Simulation summary

CdScPdNi (P-43m, cubic) | PET-OMat-S (machine-learned potential) | E_f -0.47 eV per atom
NiSc2S4 (Fd-3m, cubic) | PET-OMat-S (machine-learned potential) (remark: not the ground state) | longitudinal sound velocity vl (polycrystalline) 5.253 km s⁻¹ | S-wave velocity of the polycrystalline material 2.339 km s⁻¹ | Debye temperature from elastic constants 288.9 K
In2GaAs3 (C2/m), -2% biaxial strain in the (001) plane | vdW-DF-cx | electronic density of states near the Fermi level (within about 0.4 eV) 0.314 states/eV per atom
Hf6Sb2As (P-62m, hexagonal) | PET-OMat-S (machine-learned potential) | frequency of the lowest Γ-point optical mode (negative values denote imaginary frequencies) 49.49 cm^-1
LiTlO (P6_3mc, hexagonal) | r2SCAN+D3(BJ) | cell volume per atom 16.1 Å³ per atom
Nb3Ru4Ti (I4/mmm, tetragonal) | r2SCAN meta-GGA | unit-cell parameter a 4.331 Å | c-axis length 13.18 Å | mass per unit volume 9.820 g/cm³ | mean NN distance 2.687 Å
RbNa2P (Pmmn, orthorhombic) | HSE06 hybrid DFT | theoretical band gap 0.80 eV
Mg4SiGeO8 (F-43m), +0.75% biaxial strain in the (001) plane | rigid-ion Morse (force field) | energy relative to the unstrained structure 0.967 meV/atom | direction-averaged in-plane stress σip (positive for tension) 2.025 GPa
C26H28N4O2 (P2_1/c, monoclinic) | rVV10 (remark: doubtful) | unit-cell parameter b 16.49 Å; vs experiment: b = 17.08 Å (single crystal, 243 K, single-crystal X-ray diffraction, on the paper's own axes)
Pb2Sn2SeS3 (Cmmm, orthorhombic), +1% axial strain in the [001] direction | r2SCAN meta-GGA | energy relative to the unstrained structure 0.500 meV/atom | σ_uniaxial (tensile > 0) 0.618 GPa
YGaBr6 (Fm-3m) | HSE06 hybrid DFT (remark: doubtful: it includes the strain energy of another functional's geometry) | E_f -1.32 eV per atom
Pb2Ge4SeTe5 (C2/m, monoclinic) | DFT (PBEsol) | cell volume per atom 27.4 Å³ per atom
ScRhSi (Pnma, orthorhombic) | DFT (PBEsol) | electronic density of states near the Fermi level (within about 0.4 eV) 0.481 states/eV per atom
Fe13Ge3 (Pm-3m), -1.5% uniaxial strain along [110] | r2SCAN meta-GGA | mass per unit volume 8.159 g/cm³ | mean NN distance 2.477 Å | minimum first-shell distance around Fe 2.456 Å | distance from iron to the furthest atom in its first coordination sphere 2.544 Å | mean lateral strain ε_lat 0.725 %
CoGeO2 (Cm), on the lattice of MnGeO2 | r2SCAN+rVV10 | mean NN distance 1.914 Å | average distance from the Co site to its 4 nearest neighbors 2.054 Å
Zr3Zn4Si2 (P-62m) | HSE06 hybrid DFT | bulk modulus B 123 GPa
Ba3FeRuO8 (R3m, rhombohedral) | DFT (PBEsol) | magnetic moment 0.37 μ_B/atom
Hf6GaAs2 (P3, trigonal) | r2SCAN meta-GGA | mass per unit volume 12.41 g/cm³ | mean NN distance 2.751 Å | unit-cell parameter a 7.281 Å | c-axis length 7.522 Å | average distance from the Ga site to its 9 nearest neighbors 2.799 Å
MoCu3Te4 (P-43m, cubic) | HSE06 hybrid DFT | E_f -0.14 eV per atom
Ba2AlO4 (I4/mmm, tetragonal) | HSE06 hybrid DFT | frequency of the lowest Γ-point optical mode (negative values denote imaginary frequencies) 97.15 cm^-1
Pb4SnSe3Te2 (I4mm, tetragonal), -1% (001) biaxial strain | GFN1-xTB (tight binding) | energy relative to the unstrained structure 5.094 meV/atom | direction-averaged in-plane stress σip (positive for tension) -3.094 GPa
LuAu2 (P6/mmm, hexagonal), +3.6% axial strain in the [0001] direction | WC (remark: doubtful) | energy relative to the unstrained structure 8.719 meV/atom
Fe2AlB2 MAB phase, +1.2% axial strain in the [100] direction | MS-PBEl | cell volume per atom 9.2 Å³ per atom; vs experiment: unstrained Fe2AlB2 (Cmmm): volume = 9.28 Å³/atom (diffraction)
Mg6Si2NF (Fm-3m, cubic) | DFT-LDA | cell volume per atom 15.0 Å³ per atom